First-principles data

1. rhombohedral Bi3In3ZrTe8 [R-3m]: PBEsol E_form -0.34 eV atom⁻¹
2. chalcopyrite AgAlS2, [110], [001] shear strain component = +4.5%: PBEsol m_e* 0.21 m0
3. CuSn3O4 [P4mm]: N12 (remark: doubtful: it includes the strain energy of another functional's geometry) E_form -1.07 eV atom⁻¹
4. cubic Cu3P [Pm-3m]: HSE06 E_form 0.08 eV atom⁻¹ [experiment: Cu3P (P63cm): formation enthalpy = -129 kJ/mol (298 K, relative to white phosphorus)]
5. Ca3Cd2As4 [C2/m]: SOGGA atomic volume 23.0 Å^3/atom
6. MgMn2Zn3S2Se4 [Cm]: PBEsol computed band-gap energy 0.71 eV
7. trigonal KTlZn2As2 [P-3m1]: SCAN (remark: doubtful) m_e* 0.32 m0
8. monoclinic NiAg2CuO4 [P2/m], biaxially strained by +1% in the (001) plane, cell otherwise fixed: CHGNet 0.3.0 (machine-learned potential) strain energy per atom 1.722 meV per atom, mean in-plane stress σ_∥ (positive = tensile) 2.160 GPa
9. orthorhombic PdNi3 [Imm2], ferromagnetic (100) sheets with alternating magnetization: r2SCAN net magnetization 0.00 Bohr magnetons per atom [experiment: Ni0.75Pd0.25 (alloy, Fm-3m): saturation moment per atom = 0.59 μB]
10. orthorhombic MgCdB4 [Fmmm]: PBEsol R(589 nm) 69.08 %, optical constant n at 589 nm 1.017, optical constant k at λ = 589 nm 3.015, optical constant n at 193 nm 3.137, optical constant k at λ = 193 nm 1.592
11. Zr2CoPtCu2Ga2 [P-4m2]: LDA (remark: doubtful: it includes the strain energy of another functional's geometry) E_form -0.52 eV atom⁻¹
12. AuCuFe2O4 [P-6m2], +1.2% biaxial strain in the (0001) plane: PBEsol (remark: doubtful: it relaxed to a cell whose proportions differ from the given one's by over 8%) net magnetization 0.25 Bohr magnetons per atom
13. Al3NAs2 [P-3m1]: PBEsol (remark: without LO-TO splitting) highest phonon wavenumber at q = 0 (without LO–TO splitting) 390 cm^-1
14. rhombohedral MgPb2ZnTe4 [R3m]: HSE06 computed smallest valence-to-conduction band gap at the same k-point 1.090 eV
15. tetragonal MnPd2Ni [P4/mmm]: r2SCAN+rVV10 (remark: not the ground state) atomic volume 13.8 Å^3/atom
16. tetragonal HfZrTi2O8 [P422]: r2SCAN a 5.069 angstrom, lattice constant c 4.876 angstrom, mass density 6.539 g/cm3, mean nearest-neighbour distance 1.922 angstrom
17. RuPtNi4Si6 [Pmm2]: PBEsol D(E) averaged from about 0.4 eV below to about 0.4 eV above E_F 0.249 states/eV per atom, G_Hill 84.58 GPa, Young's modulus E in the Hill approximation 222.6 GPa, Poisson's ratio from the Hill-averaged bulk and shear moduli 0.316, longitudinal wave speed c_L in a polycrystal 6.278 km/s, transverse acoustic velocity v_T in polycrystalline form 3.256 km/s
18. monoclinic Ge2PN3 [P2_1]: MACE-MPA-0 (machine-learned potential) atomic volume 13.4 Å^3/atom
19. cubic Mo2CoNiSi2 [F-43m]: r2SCAN E_form -0.06 eV atom⁻¹
20. delafossite YCuO2 [R-3m], -2.4% (10-10) biaxial strain: r2SCAN strain energy per atom 15.68 meV per atom, mean in-plane stress σ_∥ (positive = tensile) -6.813 GPa
21. orthorhombic Mg4SSe2Te [Ama2]: HSE06 atomic volume 27.0 Å^3/atom
22. MnFe [Cmmm], -1.2% biaxial strain in the (010) plane: PBEsol+DMFT largest long-lived d-shell local moment in the paramagnetic state 0.729 μB, max. instantaneous d moment 2.173 μB, m*/m_band 1.881
23. trigonal Ta2Sn3S6Se4 [P3m1]: HSE06 computed band-gap energy 0.00 eV
24. tetragonal Tl4WO5 [I4]: HSE06+BSE index of refraction at 589 nm (excitons included) 3.134